r2SCAN predicts that NdAgZn2 in Pnma has a ΔEf of -0.34 eV per atom.
Boltzmann equation in r2SCAN gives BaW2O6 in Cmcm (temperature: 300) a r2SCAN average phonon linewidth-to-frequency ratio at 300 K of 1.1 % and an off-diagonal share of the lattice thermal conductivity at 300 K from r2SCAN Boltzmann transport of 2.73 %.
ensemble Monte Carlo (on r2SCAN's valleys corrected by HSE06) predicts that Al2GeS in I-42d has a v_drift (electrons, F = 100 kV/cm) of 1.26 10⁷ cm/s.
r2SCAN gives the (211) surface plane of CsCl-type zirconium cobalt a WF of 3.61 eV.
r2SCAN gives AgInSnS₄ in Imma, orthorhombic a theoretical density of 4.92 g/cm3, a formation energy ΔEcp relative to the most competing phases of -22 meV/atom and an atomisation energy per atom of 3.45 eV per atom. As measured, AgInSnS4 (spinel, Fd-3m) has a density of 4.923 g/cm³ (X-ray density).
r2SCAN predicts that the (110) surface plane of LaY₅Cu₄ in P4/m, tetragonal has a γ_surf of 1.08 J/m².
r2SCAN predicts that LiCuGe in P-6m2 has a ΔEf of -0.19 eV per atom.
r2SCAN gives BaAgGe in P6₃/mmc, hexagonal (spin-orbit: if heavy) a logarithmically averaged phonon energy ħω_log of 9.1 meV, a clean-limit London penetration depth (r2SCAN, with any spin-orbit correction) of 59 nm, a ξ0 (clean limit, r2SCAN + any SOC correction) of 555 nm, a r2SCAN Fermi-surface spread of the superconducting gap Δk, including any spin-orbit correction of 80 % and a λ × mean-squared phonon energy from r2SCAN (SOC correction included, if any) of 60 meV².
a calculation of effective masses (r2SCAN on HSE06's structure, without spin-orbit coupling) gives corundum-type Mg₄Nb₂O₉ an abs(Ec↑ − Ec↓) of 0.00 eV, an energy separation to the next conduction band at the CBM of 0.50 eV, a smallest energy separation to the next band among states near the valence band maximum of 0.00 eV, a minimum eigenvalue of the hole effective-mass tensor of 2.63 m0, a largest principal effective mass of holes of 7.55 m0 and an energy separation between the VBM and the opposite-spin valence band edge of 0.00 eV.
HSE06 predicts that Ca₆RuO₈ in Fm3̄m, cubic has a calculated VBM–CBM gap of 2.07 eV.
r2SCAN predicts that the (110) surface plane of chalcopyrite CuBSe₂ has a γ_surf of 0.28 J/m².
r2SCAN gives YIn₂Sn in P4/mmm, tetragonal a ratio of the second-largest to the largest principal plasma energy of 0.95, a solar absorptivity of a planar surface of 26 %, a T_vis (daylight, 10 nm thick film) of 17 %, a localised surface plasmon Q factor (−ε1/ε2) for 633 nm light of 0.49, a reflectance at 633 nm of 69 % and a polarization-dependent reflectance difference (633 nm) of 4 points.
HSE06 predicts that InAsTe₃ in P2₁/m, monoclinic has a calculated minimum direct energy gap of 0.48 eV and a calculated band gap with SOC of 0.14 eV.
Slack's formula on r2SCAN's elastic constants gives KAuSe₂ in P4/mbm, tetragonal a Slack-model lattice thermal conductivity κL at 300 K of 0.878 W/mK.
r2SCAN predicts that the (411) surface plane of VPt₈ in I4/mmm, tetragonal has a γ_surf of 1.95 J/m².
HSE06 gives chalcopyrite silver gallium telluride (temperature: 300) a κph at 300 K along the most thermally conductive direction, from the BTE at the HSE06 level of 2.09 W/mK, a Tr(κL)/3 of the isotope-pure crystal at 300 K from the phonon Boltzmann equation with HSE06 of 2.10 W/mK, a four-phonon scattering fraction for heat-carrying phonons at 300 K (BTE, HSE06) of 21.5 %, a MFP below which phonons contribute 50% of κ_lat at 300 K (HSE06, BTE) of 102.1 nm, an aa component of the lattice thermal conductivity tensor at 300 K (phonon Boltzmann equation, DFT-HSE06) of 2.09 W/mK and a κph,b (300 K, HSE06 BTE) of 2.09 W/mK. Experimentally, it has a thermal conductivity of 1 W/(m K) (chalcopyrite, 300 K).
r2SCAN+rVV10, for the best-conducting or the mean polarisation predicts that ThZnGe₂ in I4/mmm, tetragonal (remark: above a zero of ε1 at 0.93 eV that is too damped to count) has a first plasmon energy Ep (best-conducting or mean polarisation) of 15.16 eV.
HSE06 predicts that BaGa2GeS6 in P1 has a calculated VBM–CBM gap of 3.55 eV. Experiment gives BaGa2GeS6 (trigonal, R3) a band gap of 3.26 eV.
r2SCAN predicts that TcCoSi4 in I4/mcm has a calculated VBM–CBM gap of 0.00 eV.
r2SCAN gives TlPrTe₂ in R3̄m, rhombohedral a ΔEf of -1.28 eV per atom.
r2SCAN predicts that the (101̄3) surface plane of Sn₃Te₂Se in P3̄m1, trigonal (remark: perhaps lowered by a distortion) has a γ_surf of 0.18 J/m².
r2SCAN, for the best-conducting or the mean polarisation gives Ti₄CuO₂ in Cmcm, orthorhombic (wavelength: 633, thickness: 10) (remark: above a zero of ε1 at 1.68 eV that is too damped to count) a first plasmon energy Ep (best-conducting or mean polarisation) of 14.90 eV.
r2SCAN predicts that the (061) surface plane of HfZr₂N in Cmc2₁, orthorhombic has a γ_surf of 1.94 J/m².
r2SCAN gives the (121) surface plane of TiMo₃ in Immm, orthorhombic a γ_surf of 3.07 J/m².
r2SCAN+rVV10 gives HgCd₄O₅ in I4/m, tetragonal a shear modulus G of 45 GPa and a Young modulus of 123 GPa.
HSEsol gives xenotime-type lutetium phosphate a magnetic moment per atom of 0.00 Bohr magnetons per atom.
perturbation theory for the dielectric response (r2SCAN) gives HgTe₂O₂F₁₀ in C2/c, monoclinic a high-frequency dielectric constant ε∞ used in the polaron model of 2.37.
HSE06 gives Ga₂SnTe in I4̄2d, tetragonal a ΔEf of -0.20 eV per atom.
r2SCAN+rVV10 gives the (001) surface plane of KSbS₂ in C2/c, monoclinic a γ_surf of 0.26 J/m².
a calculation of effective masses (r2SCAN on HSE06's structure, without spin-orbit coupling) gives Cd₄Te₃S in R3m, rhombohedral an abs(Ec↑ − Ec↓) of 0.00 eV, an energy separation to the next conduction band at the CBM of 1.48 eV, a smallest energy separation to the next band among states near the valence band maximum of 0.00 eV, a minimum eigenvalue of the hole effective-mass tensor of 0.50 m0, a largest principal effective mass of holes of 6.08 m0 and an energy separation between the VBM and the opposite-spin valence band edge of 0.00 eV.
HSE06 predicts that ScGaO₃ in P6₃cm, hexagonal has a calculated minimum direct energy gap of 5.11 eV and a calculated band gap with SOC of 4.99 eV.
r2SCAN+U+rVV10 gives BaCo(PO4)F in P212121 a volume of 13.0 Å^3/atom. Measurements on it find a volume of 13.10 Å³/atom (120 K, diffraction).